Crystal, Symmetry, Method, Remark, Compression modulus [GPa], experiment
Mg1 Se1, #160, r2SCAN, -, 50, "Mg1 Se1 (Fm-3m): bulk modulus 62.8 GPa (powder, energy-dispersive X-ray diffraction under pressure)"
As4 Hg2 Si1 Sn1, #121, PBEsol, -, 60, -
Ge5 S2 Se3, #166, PBEsol, -, 68, -
Mg2ScPd3, P4/mmm, PET-OMAD-S (machine-learned potential), -, 99, -
Cu1 Ir2 Mg8 Mn1, #89, PBEsol, not the ground state, 70, -
B1 Br2 Cd2 O3 Rb1, #155, SevenNet-l3i5 (machine-learned potential), -, 21, -
Au2 V3 Zr3, #155, PBEsol, -, 155, -
Cu1 In4 Ni1, #97, PET-OMat-S (machine-learned potential), -, 71, -
As2 Ba1 Hf1 O8, #12, MACE-MPA-0 (machine-learned potential), -, 52, -
Ca1 Mg2 Pt2, #139, HSE06, -, 77, -
Ca1 N1 P1, #11, HSE06, -, 78, -
Lu3ScS8, P1, MACE-MPA-0 (machine-learned potential), -, 77, -
Cu1 Hf1 Pd1 Y1, #216, SevenNet-0 (machine-learned potential), -, 102, -
Be3CdSe2Te2, C2, r2SCAN, -, 61, -
Ge2 O8 Ta1 Y1, #119, MACE-MPA-0 (machine-learned potential), -, 186, -
YAg3P, P4mm, PBEsol, -, 99, -
In1 K1 Se2, #119, PET-OMat-S+D3(BJ) (machine-learned potential), -, 30, -
BSiAsN4, R3, PBEsol, -, 186, -
AgLaPtAu, R3m, PET-MAD-S 1.6 (machine-learned potential), -, 81, -
Ti4AlAg3, I4/mmm, EAM (force field), -, 102, -
Ca4 S1 Se4 Sr2 Te1, #5, PET-MAD-S 1.6 (machine-learned potential), -, 48, -
Ge1 K1 O5 Ta1, #15, MACE-MPA-0 (machine-learned potential), -, 108, -
Sr6SnS8, Fm-3m, PBEsol, -, 48, -
Mg3Hf2ZrIr3In3, Imm2, PBEsol, -, 145, -
Al1 As1 Ga2 N2, #156, PBEsol, -, 113, -
Ba1 Mg1 Te2, #160, MACE-MPA-0 (machine-learned potential), -, 38, -
CdZn3S2Se2, Pm, PET-MAD-S 1.6 (machine-learned potential), -, 64, -
Ca1 Cu1 La1 Pd1, #216, LDA, -, 71, -
Mo1 Si2 Ti5, #115, PET-MAD-S 1.6 (machine-learned potential), -, 138, -
Ba1 In1 O8 Rh3 Sr1, #160, SevenNet-l3i5 (machine-learned potential), -, 97, -
Pb2 Rb2 Se4 Sr1, #12, PBEsol, -, 19, -
Bi1 Ta1 Ti2, #123, PET-OMAD-S (machine-learned potential), -, 113, -